We ran r²SCAN0 on rock-salt MnO (space group Fm-3m) and found that its theoretical energy gap is 4.27 eV. Experimentally, it has a band gap of 3.7 eV. When orthorhombic gallium tin sulfide (Ga$_{2}$Sn$_{2}$S$_{5}$) (space group Pna2$_{1}$) (on the r2SCAN structure) is calculated with CAM-B3LYP, the theoretical energy gap is 4.90 eV. In the lab, Ga2Sn2S5 (orthorhombic) shows a band gap of 2.02 eV. We ran B3LYP on minium (Pb$_{3}$O$_{4}$) and found that its theoretical energy gap is 2.44 eV. Measurements on Pb3O4 (P42/mbc) find a band gap of 2.1 eV (powder, optical). We ran PBE0 on skutterudite IrSb$_{3}$ and found that its theoretical energy gap is 1.32 eV. When trigonal zinc indium sulfide (Zn$_{3}$In$_{2}$S$_{6}$) (space group P3m1) (on the r2SCAN+rVV10 structure) is calculated with mTASK, the theoretical energy gap is 0.75 eV. Experiment gives it a band gap of 2.74 eV (powder, diffuse reflectance). When monoclinic gallium chloride (GaCl$_{3}$) (space group C2/m) is calculated with r²SCAN0, the theoretical energy gap is 6.92 eV. When Ba5Ta4O15 (space group P-3m1) (on the r2SCAN structure) is calculated with CAM-B3LYP, the theoretical energy gap is 7.63 eV. Measurements on it find a band gap of 4.06 eV (undoped). We ran r²SCAN on CaTi2O4-type MgCr$_{2}$O$_{4}$ and found that its theoretical energy gap is 2.14 eV. Experimentally, MgCr2O4 (Fd-3m) has a band gap of 3.1 eV (nanostructure). When orthorhombic strontium tin selenide (Sr$_{2}$SnSe$_{5}$) (space group P2$_{1}$2$_{1}$2) is calculated with revPBE, the theoretical energy gap is 0.99 eV. We ran CAM-B3LYP on 2H-SnS$_{2}$ (on the r2SCAN+rVV10 structure) and found that its theoretical energy gap is 4.92 eV. Experimentally, SnS2 (P-3m1) has a band gap of 2.1 eV (n-type). We ran r²SCAN0 on β-YF$_{3}$ and found that its theoretical energy gap is 11.64 eV. When tetragonal copper oxide (Cu$_{4}$O$_{3}$) (space group I4$_{1}$/amd) is calculated with HSE06, the theoretical energy gap is 2.49 eV. When Cu4O3 (paramelaconite, I41/amd) is measured, the optical gap is 1.75 eV (298 K, approximate, sputtered film, direct allowed transition assumed, Tauc plot). When NaVSi$_{2}$O$_{6}$ pyroxene is calculated with optB88-vdW, the theoretical energy gap is 0.35 eV. When rock salt SrTe (space group Fm$\bar{3}$m) (on the r2SCAN+rVV10 structure) is calculated with CAM-B3LYP, the theoretical energy gap is 5.12 eV. Experiment gives SrTe (Fm-3m) a smallest direct gap of 3.6 eV (optical spectroscopy). We ran PBE on orthorhombic thallium lead iodide (TlPbI$_{3}$) (space group Cmcm) and found that its theoretical energy gap is 2.16 eV. As measured, it has a band gap of 2.23 eV (powder, 295 K, diffuse reflectance). We ran evGW0 on beta-Ga$_{2}$Se$_{3}$ (space group Cc) (on the r2SCAN structure) and found that its theoretical energy gap is 2.60 eV. In experiments on it, the band gap is 1.98 eV (β, 300 K, indirect, optical absorption).